With PBEsol, we obtain for nickel hafnium silicide (Ni2HfSi) (Pmma, No. 51) a density of states within about 0.2 eV of the Fermi level of 0.540 states/eV per atom. With rMS-RPBEl, we obtain for NpCuAsO (P4/nmm, No. 129) a density of states within about 0.2 eV of the Fermi level of 1.441 states/eV per atom, a spin polarisation near the Fermi level of 93.74 % and a largest spin moment on one atom of 3.325 μB. Calculations on intermetallic BaPdMnGa (R3m, No. 160) with r2SCAN yield a density of states within about 0.2 eV of the Fermi level of 0.339 states/eV per atom, a mean Fermi velocity of 4.786 10⁵ m/s, a spin polarisation near the Fermi level of 65.27 %, a shear modulus (Hill average) of 20.08 GPa, a Young's modulus (Hill average) of 53.06 GPa and an elastic constant C11 of 118.4 GPa. Calculations on intermetallic Mn2NiIn3 (P4/mmm, No. 123) (ε_biax = +3% in the (110) plane, all other strains zero) with r2SCAN yield a density of states within about 0.2 eV of the Fermi level of 0.534 states/eV per atom, a spin polarisation near the Fermi level of -41.75 % and a largest spin moment on one atom of 3.694 μB. Calculations on Cu3AsS2Se2 (Fmm2, No. 42) (biaxial ε_∥ = +2.4%, (100) plane) with HSEsol yield a density of states within about 0.2 eV of the Fermi level of 0.034 states/eV per atom. With LDA, we obtain for hafnium gallium nitride (Hf3GaN2) (Immm, No. 71) a density of states within about 0.2 eV of the Fermi level of 0.291 states/eV per atom. With BEEF-vdW, we obtain for TiPt3Cu2 (Cmmm) a density of states within about 0.2 eV of the Fermi level of 0.406 states/eV per atom. With HSE06, we obtain for intermetallic MnCo2Al (Fm-3m, No. 225) a density of states within about 0.2 eV of the Fermi level of 0.427 states/eV per atom, a spin polarisation near the Fermi level of -39.00 % and a largest spin moment on one atom of 3.956 μB. With PBEsol, we obtain for intermetallic Sc5Ag4Zn (P4/mmm, No. 123) (uniaxial [110] strain of -1.5%) a density of states within about 0.2 eV of the Fermi level of 0.868 states/eV per atom and a uniaxial stress, positive in tension of -1.283 GPa. Calculations on nickel ruthenium germanide (NiRu2Ge2) (P4/mbm, No. 127) (under 5 GPa pressure) with r2SCAN yield a density of states within about 0.2 eV of the Fermi level of 0.768 states/eV per atom. Calculations on Ta2CoCu (I4/mmm) with HSE12 yield a density of states within about 0.2 eV of the Fermi level of 0.559 states/eV per atom. With r2SCAN, we obtain for delta-Pd2Al3 (P-3m1, No. 164) (uniaxial [1-100] strain of +2%) a density of states within about 0.2 eV of the Fermi level of 0.216 states/eV per atom, an energy relative to the unstrained cell of 3.446 meV/atom and a uniaxial stress, positive in tension of 3.442 GPa. With LDA, we obtain for MoP2 (C2/m) (-2.4% uniaxial strain along [001]) a density of states within about 0.2 eV of the Fermi level of 0.264 states/eV per atom, an energy relative to the unstrained cell of 8.682 meV/atom and a uniaxial stress, positive in tension of -7.765 GPa. Calculations on Y8ON (C2, No. 5) (biaxial ε_∥ = +1.5%, (010) plane) with AM05 yield a density of states within about 0.2 eV of the Fermi level of 1.382 states/eV per atom. With PBEsol, we obtain for SnTl2GeP4 (Fmm2, No. 42) a density of states within about 0.2 eV of the Fermi level of 0.197 states/eV per atom. With OFR2, we obtain for ScSbS2 (C2/c, No. 15) a density of states within about 0.2 eV of the Fermi level of 0.154 states/eV per atom. With OFR2, we obtain for L10 CoPt a density of states within about 0.2 eV of the Fermi level of 0.905 states/eV per atom, a mean Fermi velocity of 4.137 10⁵ m/s, a spin polarisation near the Fermi level of -58.50 % and a largest spin moment on one atom of 1.908 μB. As measured, CoPt (P4/mmm) has an ordered moment of 1.7 μB (for Co, on a powder). Calculations on Hg4SSe2Te (P2/m, No. 10) with r2SCAN (remark: doubtful) yield a density of states within about 0.2 eV of the Fermi level of 0.473 states/eV per atom. Calculations on calcium cadmium nitride (Ca6Cd2N) (Fm-3m, No. 225) (biaxial ε_∥ = +1%, (111) plane) with r2SCAN+SOC yield a density of states within about 0.2 eV of the Fermi level of 0.711 states/eV per atom. With r2SCAN-L, we obtain for WTa2S4Se2 (P-6m2) (-3% biaxial strain in the (0001) plane) a density of states within about 0.2 eV of the Fermi level of 0.548 states/eV per atom. With AM05, we obtain for intermetallic Nb5Pb (Cmmm, No. 65) a density of states within about 0.2 eV of the Fermi level of 0.856 states/eV per atom. With SCAN, we obtain for CoAl2Si2 (C2/m) a density of states within about 0.2 eV of the Fermi level of 0.275 states/eV per atom. With LDA, we obtain for hafnium selenide (HfSe) (P6_3/mmc, No. 194) (same cell size and shape as TiSe) a density of states within about 0.2 eV of the Fermi level of 0.339 states/eV per atom and a mean Fermi velocity of 4.609 10⁵ m/s. Calculations on rutile TaO2 (P42/mnm) with HSE06 yield a density of states within about 0.2 eV of the Fermi level of 0.286 states/eV per atom.